First-principles data

PET-OMAD-S (machine-learned potential) gives B5P3As2 in R3m an isotropic shear modulus μ (Hill approximation) of 119.8 GPa, a Young's modulus E in the Hill approximation of 283.2 GPa, a c11 of 323.4 GPa, a c12 of 69.63 GPa, a c13 of 52.74 GPa and a c33 of 338.0 GPa. SevenNet-l3i5 (machine-learned potential) predicts that AgIrPt2 in C2/m has an isotropic shear modulus μ (Hill approximation) of 47.27 GPa, a Young's modulus E in the Hill approximation of 129.8 GPa, a Poisson's ratio (Hill) of 0.373, an isotropic aggregate V_P of 3.599 km s⁻¹, a polycrystalline transverse sound velocity of 1.619 km s⁻¹ and a Debye temperature from elastic wave velocities of 216.2 K. MACE-MPA-0 (machine-learned potential) predicts that AsCa3N in Pm-3m has an isotropic shear modulus μ (Hill approximation) of 46.28 GPa, a Young's modulus E in the Hill approximation of 112.0 GPa, a c11 of 126.5 GPa, a c12 of 33.46 GPa, a c44 of 46.11 GPa and a Poisson's ratio (Hill) of 0.210. PET-OMAD-S (machine-learned potential) predicts that N2TaV in P-6m2 has an isotropic shear modulus μ (Hill approximation) of 216.9 GPa, a Young's modulus E in the Hill approximation of 527.8 GPa, a c11 of 577.1 GPa, a c12 of 156.6 GPa, a c13 of 147.9 GPa and a c33 of 752.8 GPa. PBE gives NbSn3S8 in R-3m an isotropic shear modulus μ (Hill approximation) of 19.88 GPa, a Young's modulus E in the Hill approximation of 50.22 GPa, a c11 of 57.26 GPa, a c12 of 23.02 GPa, a c13 of 18.48 GPa and a c33 of 87.43 GPa. PET-MAD-S 1.6 (machine-learned potential) predicts that Al3PAs2 in P3m1 has an isotropic shear modulus μ (Hill approximation) of 42.04 GPa, a Young's modulus E in the Hill approximation of 105.4 GPa, a c11 of 135.8 GPa, a c12 of 43.41 GPa, a c13 of 34.63 GPa and a c33 of 145.5 GPa. PET-MAD-S 1.6 (machine-learned potential) gives NaBr in P63/mmc (started as P-62m) an isotropic shear modulus μ (Hill approximation) of 9.86 GPa, a Young's modulus E in the Hill approximation of 25.57 GPa, a total energy with respect to the CsCl structure type of -87.10 meV atom⁻¹, a Poisson's ratio (Hill) of 0.296, an isotropic aggregate V_P of 3.284 km s⁻¹ and a polycrystalline transverse sound velocity of 1.767 km s⁻¹. As measured, NaBr (Fm-3m) has a longitudinal speed of sound of 3.28 km/s (at 298 K). As measured, NaBr (cubic, Fm-3m) has a shear modulus of 11 GPa (293 K, polycrystal average from single-crystal data) and a Young's modulus of 28 GPa (polycrystal, 293 K). As measured, NaBr (rock salt, Fm-3m) has a Poisson's ratio of 0.264 (295 K, Hill average of single-crystal elastic constants, ultrasonic pulse) and a transverse speed of sound of 1.928 km/s (298 K, Hill average of single-crystal elastic constants, ultrasonic pulse). PET-OMat-S (machine-learned potential) predicts that chalcopyrite LiInSe2 in I-42d has an isotropic shear modulus μ (Hill approximation) of 13.41 GPa, a Young's modulus E in the Hill approximation of 35.14 GPa, a c11 of 40.57 GPa, a c12 of 23.30 GPa, a c13 of 26.66 GPa and a c33 of 44.69 GPa. r2SCAN gives Co3ZnC in Pm-3m (remark: doubtful) an isotropic shear modulus μ (Hill approximation) of 75.44 GPa, a Young's modulus E in the Hill approximation of 198.0 GPa, a c11 of 344.0 GPa, a c12 of 91.29 GPa, a c44 of 52.70 GPa and a Poisson's ratio (Hill) of 0.312. MACE-MPA-0 (machine-learned potential) predicts that LaPb2TaO6 in C2/m has an isotropic shear modulus μ (Hill approximation) of 36.49 GPa and a Young's modulus E in the Hill approximation of 98.06 GPa. PET-OMat-S+D3(BJ) (machine-learned potential) gives GeS5Se5Sn4 in P3m1 an isotropic shear modulus μ (Hill approximation) of 17.58 GPa, a Young's modulus E in the Hill approximation of 45.22 GPa, a c11 of 112.5 GPa, a c12 of 39.31 GPa, a c13 of 14.72 GPa and a c33 of 29.96 GPa. SevenNet-0 (machine-learned potential) gives Co2MnPt in Pmmm (remark: not the ground state; doubtful: it relaxed to a cell whose proportions differ from the given one's by over 8%) an isotropic shear modulus μ (Hill approximation) of 62.00 GPa, a Young's modulus E in the Hill approximation of 170.3 GPa, a Poisson's ratio (Hill) of 0.373, an isotropic aggregate V_P of 4.912 km s⁻¹, a polycrystalline transverse sound velocity of 2.209 km s⁻¹ and a Debye temperature from elastic wave velocities of 323.8 K. PET-MAD-S 1.6 (machine-learned potential) predicts that AgGeN4Sc2 in P-6m2 has an isotropic shear modulus μ (Hill approximation) of 38.63 GPa, a Young's modulus E in the Hill approximation of 106.8 GPa, a c11 of 181.3 GPa, a c12 of 154.1 GPa, a c13 of 100.1 GPa and a c33 of 292.2 GPa. PBE predicts that cubic O2Sn in Pa-3 has an isotropic shear modulus μ (Hill approximation) of 98.52 GPa, a Young's modulus E in the Hill approximation of 252.0 GPa, a c11 of 314.7 GPa, a c12 of 127.3 GPa and a c44 of 101.9 GPa. As measured, O2Sn (P42/mnm) has a shear modulus of 98 GPa (polycrystal, 293 K) and a Young's modulus of 263 GPa (298 K). PET-OMat-S (machine-learned potential) gives CGe7Sn8 in F-43m an isotropic shear modulus μ (Hill approximation) of 26.92 GPa, a Young's modulus E in the Hill approximation of 68.37 GPa, a c11 of 73.51 GPa, a c12 of 37.48 GPa and a c44 of 35.25 GPa. PET-OMAD-S (machine-learned potential) predicts that C2N3Nb5 in R-3m has an isotropic shear modulus μ (Hill approximation) of 129.1 GPa, a Young's modulus E in the Hill approximation of 336.1 GPa, a c11 of 454.1 GPa, a c12 of 176.7 GPa, a c13 of 219.8 GPa and a c33 of 405.2 GPa.